Simulation summary

According to PBE+D3(BJ), monoclinic W3ReS6Se2 (Cm) (remark: doubtful) has a near-Fermi-level density of states (DOS, window half-width ≈ 0.4 eV) of 0.294 states/eV per atom.

At the DFT (PBEsol) level, an As_{Ge} center in orthorhombic platinum digermanide (Pnnm) (substitution level 1/16) shows a near-Fermi-level density of states (DOS, window half-width ≈ 0.4 eV) of 0.349 states/eV per atom.

At the DFT (r2SCAN) level, an Al_{Rh} center in rutile-type rhodium dioxide (substitution level 1/8) shows a near-Fermi-level density of states (DOS, window half-width ≈ 0.4 eV) of 0.522 states/eV per atom.

According to DFT-LDA, a v_{Si}× center (site 2 of 5) in triclinic SnSi5C4Ge2 (P1) (24 atoms/cell) has a near-Fermi-level density of states (DOS, window half-width ≈ 0.4 eV) of 0.151 states/eV per atom.

At the DFT-LDA level, monoclinic PdPtGe (Cm) shows a near-Fermi-level density of states (DOS, window half-width ≈ 0.4 eV) of 0.212 states/eV per atom.

According to DFT (PBE), an As_{P} center (next to 2 Mo and 4 W) in orthorhombic TaWMo2P4 (Pmm2) (-0.8% biaxial strain in the (001) plane (indexed on the ordered cell), 12.5% As doping) has a near-Fermi-level density of states (DOS, window half-width ≈ 0.4 eV) of 0.388 states/eV per atom.

According to optB88-vdW, a Sc_{Ta} center in hexagonal TaWSe4 (P-6m2) (substitution level 1/4) has a near-Fermi-level density of states (DOS, window half-width ≈ 0.4 eV) of 0.281 states/eV per atom.

According to SCAN, a Cu_{Fe} center in tetragonal sodium iron arsenide (P4/nmm) (x_Cu = 25%) (remark: doubtful: the cells may be in different spin or electronic states, so their differences needn't come from the stated change) has a near-Fermi-level density of states (DOS, window half-width ≈ 0.4 eV) of 0.335 states/eV per atom, a DOS spin polarization near EF of 7.06 %, a net spin magnetic moment per cell of 9.027 μB and a maximum site-projected spin moment of 2.885 μB.

At the vdW-DF-cx level, hexagonal TaWS2Se2 (P-6m2) (remark: doubtful) shows a near-Fermi-level density of states (DOS, window half-width ≈ 0.4 eV) of 0.379 states/eV per atom.

According to PW91, an As_{C} center (site 2 of 2) in trigonal Si2CGe (P3m1) (substitution level 1/8) has a near-Fermi-level density of states (DOS, window half-width ≈ 0.4 eV) of 0.131 states/eV per atom.

At the DFT (r2SCAN) level, a Zr_{Ta} center (3-fold site) in hexagonal Ta3AlC2 (P63/mmc) (x_Zr = 16.7%) shows a near-Fermi-level density of states (DOS, window half-width ≈ 0.4 eV) of 0.283 states/eV per atom.

At the DFT (PBE) level, a Si_{Ni}× center in orthorhombic PdNiSi2 (Pmn21) (32 atoms/cell) shows a near-Fermi-level density of states (DOS, window half-width ≈ 0.4 eV) of 0.347 states/eV per atom.

At the vdW-DF-cx level, gamma-titanium aluminide (P4/mmm) shows a near-Fermi-level density of states (DOS, window half-width ≈ 0.4 eV) of 0.884 states/eV per atom.

At the RPBE level, a Nb_{V} center in cubic VZn3 (Pm-3m) (substitution level 1/8) shows a near-Fermi-level density of states (DOS, window half-width ≈ 0.4 eV) of 0.480 states/eV per atom.

At the DFT (PBEsol) level, an ultrathin sheet of Ti3WTe6S2 shows a near-Fermi-level density of states (DOS, window half-width ≈ 0.4 eV) of 0.712 states/eV per atom, a DOS spin polarization near EF of -0.20 %, a maximum site-projected spin moment of 0.184 μB and an E_mix (reference: W2Te3S and Ti2Te3S sheets of the same type) of 28.82 meV per atom.

According to DFT (PBEsol), a Zn_{Li} center in hexagonal LiAg3 (P63/mmc) (16.7% Zn-doped, under +3% (0001) epitaxial strain) (remark: doubtful) has a near-Fermi-level density of states (DOS, window half-width ≈ 0.4 eV) of 0.251 states/eV per atom.

According to PBE+D3(BJ), hexagonal gallium telluride (P63/mmc) has a near-Fermi-level density of states (DOS, window half-width ≈ 0.4 eV) of 0.031 states/eV per atom.

According to DFT (PBEsol), cubic Nb6AlIn (Pm-3) has a near-Fermi-level density of states (DOS, window half-width ≈ 0.4 eV) of 1.249 states/eV per atom and an ω_max(Γ) of the simulation cell of 283.8 cm^-1.

At the DFT (r2SCAN) level, orthorhombic TiNbB2 (Amm2) (remark: doubtful: the average over energy may be far from the value at the Fermi level itself, and can even change the other way) shows a near-Fermi-level density of states (DOS, window half-width ≈ 0.4 eV) of 0.378 states/eV per atom.

According to DFT (PBE), a Ru_{Co} center (next to 6 Si and 2 Zr) in orthorhombic Zr3Co2Ni2Si5 (Pmm2) (substitution level 1/4) (remark: doubtful: the average over energy may be far from the value at the Fermi level itself, and can even change the other way) has a near-Fermi-level density of states (DOS, window half-width ≈ 0.4 eV) of 0.380 states/eV per atom.

According to DFT-LDA, a v_{Pt}× center in L10 CoPt (32 atoms/cell) has a near-Fermi-level density of states (DOS, window half-width ≈ 0.4 eV) of 1.365 states/eV per atom, a DOS spin polarization near EF of -47.49 %, a net spin magnetic moment per cell of 33.59 μB and a maximum site-projected spin moment of 1.773 μB.

At the r2SCAN+rVV10 level, Pt2Ni2SiGe3 (Pm) shows a near-Fermi-level density of states (DOS, window half-width ≈ 0.4 eV) of 0.317 states/eV per atom.

According to DFT (r2SCAN), orthorhombic TiMoSi4 (F222) has a near-Fermi-level density of states (DOS, window half-width ≈ 0.4 eV) of 0.338 states/eV per atom.

At the DFT-LDA level, a v_{Ta}× center (next to 4 As and 2 P) in orthorhombic Ta2AsP (Imm2) (36 atoms/cell) shows a near-Fermi-level density of states (DOS, window half-width ≈ 0.4 eV) of 0.383 states/eV per atom.

At the DFT (PBE) level, an I_{S} center (next to 3 Sb) in hexagonal SbNbS4 (P-6m2) (substitution level 1/16) shows a near-Fermi-level density of states (DOS, window half-width ≈ 0.4 eV) of 0.554 states/eV per atom.

At the DFT (r2SCAN) level, In substituting for Pd in Pd (Fm-3m) (1 in 27) shows a near-Fermi-level density of states (DOS, window half-width ≈ 0.4 eV) of 1.506 states/eV per atom.

According to DFT (PBE), orthorhombic HfZr2Ti5N4 (Amm2) has a near-Fermi-level density of states (DOS, window half-width ≈ 0.4 eV) of 0.519 states/eV per atom.

According to DFT (PBE), CrNiAs (P-62m) has a near-Fermi-level density of states (DOS, window half-width ≈ 0.4 eV) of 0.539 states/eV per atom, a DOS spin polarization near EF of 28.11 % and a maximum site-projected spin moment of 2.799 μB. In experiments on CrNiAs (P-62m), the ordered moment is 1.25 μB (powder, for Cr, neutron diffraction).

According to DFT (r2SCAN), W substituting for Ta in ZrTaC2 (R-3m) (6.25% W) (remark: doubtful) has a near-Fermi-level density of states (DOS, window half-width ≈ 0.4 eV) of 0.283 states/eV per atom.

At the DFT (PBEsol) level, Br substituting for Se in Cd2SSe (R-3m) (14.3% Br) shows a near-Fermi-level density of states (DOS, window half-width ≈ 0.4 eV) of 0.071 states/eV per atom.

According to DFT (PBEsol), shandite-type Rh3Pb2Se2 has a near-Fermi-level density of states (DOS, window half-width ≈ 0.4 eV) of 0.485 states/eV per atom.

According to DFT (r2SCAN), vanadium incorporated on the Mo sublattice in orthorhombic Ti2MoSi6 (C222) (substitution level 1/4) has a near-Fermi-level density of states (DOS, window half-width ≈ 0.4 eV) of 0.298 states/eV per atom.